With r2SCAN, we obtain for SrO (P-3m1, no. 164) a calculated least direct gap of 3.83 eV. Experiment gives SrO (phase not stated) a smallest direct gap of 5.79 eV (2 K, at X).
Calculations on GeSi9 (I-4) with HSE06 yield a calculated least direct gap of 1.23 eV and a calculated band gap with spin-orbit coupling of 1.09 eV.
With HSE06, we obtain for NiSeO4 (Cmcm) a calculated least direct gap of 4.74 eV and a calculated band gap with spin-orbit coupling of 4.36 eV.
With HSE06, we obtain for V2Ni3O8 (P21/c, no. 14) a calculated least direct gap of 4.18 eV, a density of 4.54 g/cm³ and an energy above competing phases of 45 meV/atom. In experiments on V2Ni3O8 (Cmce), the density is 4.86 g/cm³ (powder, X-ray density, X-ray and neutron diffraction). In experiments on V2Ni3O8 (Kagome staircase, Cmce), the band gap is 2.29 eV (single crystal, 300 K, optical absorption).
Calculations on Mo2NaO4F5 (C2, no. 5) with HSE06+D3 yield a calculated least direct gap of 5.44 eV and a density of 3.37 g/cm³.
Calculations on BeMgGe2As4 (I-4, no. 82) with HSE06 yield a calculated least direct gap of 1.51 eV, a calculated band gap with spin-orbit coupling of 1.16 eV, a density of 4.48 g/cm³ and an energy above competing phases of 46 meV/atom.
Calculations on ordered Sn0.2Ge0.4Si0.4 (C2, no. 5) with HSE06 yield a calculated least direct gap of 1.65 eV and a calculated band gap with spin-orbit coupling of 0.91 eV.
With r2SCAN, we obtain for LaTa3O9 (P21/m) a calculated least direct gap of 3.76 eV.
With HSE06, we obtain for Zn2Bi6Te4Se2S5 (P3m1, no. 156) a calculated least direct gap of 0.26 eV and a calculated band gap with spin-orbit coupling of 0.06 eV.
Calculations on Cd9Te7Se2 (F222, no. 22) with HSE06 yield a calculated least direct gap of 1.47 eV.
Calculations on Rb4Bi2Si2O7(CO3)2 (C2) with HSE06 yield a calculated least direct gap of 5.38 eV.
Calculations on Be3MgS4 (I-42m, no. 121) with HSE06 yield a calculated least direct gap of 4.06 eV, a density of 2.31 g/cm³ and an energy above competing phases of 67 meV/atom.
Calculations on TiSi2O6 (C2, no. 5) with HSE06 yield a calculated least direct gap of 6.18 eV.
Calculations on K3NaHf2Te6 (C2/m) with HSE06 yield a calculated least direct gap of 2.01 eV and a calculated band gap with spin-orbit coupling of 1.45 eV.
With HSE06, we obtain for orthorhombic PbO a calculated least direct gap of 3.14 eV. Experiment gives PbO (P4/nmm) a smallest direct gap of 2.84 eV (300 K, optical absorption).
Calculations on Pb2K2O3 (I213, no. 199) with HSE06 yield a calculated least direct gap of 2.44 eV.
With r2SCAN, we obtain for AlCo (P213, no. 198) (no spin) a calculated least direct gap of 0.06 eV.
With HSE06, we obtain for RuRa2H6 (Fm-3m, no. 225) a calculated least direct gap of 3.40 eV.
With HSE06, we obtain for Tl3K5O (Immm, no. 71) a calculated least direct gap of 0.72 eV.
Calculations on SiP (Cmc21, no. 36) with HSE06 yield a calculated least direct gap of 2.43 eV, a density of 2.11 g/cm³ and an energy above competing phases of -66 meV/atom. In experiments on SiP (Cmc21), the band gap is 1.71 eV and the density is 2.4 g/cm³ (powder).
Calculations on PbMoO5 (C2/c) with r2SCAN+U yield a calculated least direct gap of 1.72 eV.
With HSE06, we obtain for Al2GaKTe4 (C2/c, no. 15) a calculated least direct gap of 2.36 eV and a calculated band gap with spin-orbit coupling of 2.21 eV.
Calculations on PuCaO4 (C2/m, no. 12) with HSE06 yield a calculated least direct gap of 1.92 eV, a density of 7.74 g/cm³ and an energy above competing phases of 124 meV/atom.
With HSE06, we obtain for NaCs2SiSe (P-42m, no. 111) a calculated least direct gap of 2.18 eV and a calculated band gap with spin-orbit coupling of 1.91 eV.
Calculations on Ga2Se3 (P61) with r2SCAN yield a calculated least direct gap of 1.45 eV and a calculated band gap with spin-orbit coupling of 1.42 eV. As measured, Ga2Se3 (Cc) has a band gap of 2.28 eV (optical absorption edge). As measured, Ga2Se3 (α, sphalerite, F-43m) has a smallest direct gap of 2.1 eV.
With HSE06, we obtain for V2Mg6O9 (P-31m, no. 162) a calculated least direct gap of 2.88 eV, a density of 3.95 g/cm³ and an energy above competing phases of 51 meV/atom.
Calculations on HfLu2S5 (Cmcm, no. 63) with HSE06 yield a calculated least direct gap of 2.93 eV and a calculated band gap with spin-orbit coupling of 2.71 eV.
Calculations on GaBiSe3 (Ama2, no. 40) with HSE06 yield a calculated least direct gap of 1.88 eV.
Calculations on AuLuO2 (R-3m, no. 166) with HSE06 yield a calculated least direct gap of 3.52 eV.
With HSE06, we obtain for Al3Y2LaO9 (Pnma, no. 62) a calculated least direct gap of 6.62 eV.
With HSE06, we obtain for V8Sn2PaGdO28 (P-1, no. 2) a calculated least direct gap of 4.20 eV.
Calculations on CdNa2SiSe4 (I-42m, no. 121) with HSE06+D3 yield a calculated least direct gap of 2.79 eV and a density of 3.92 g/cm³.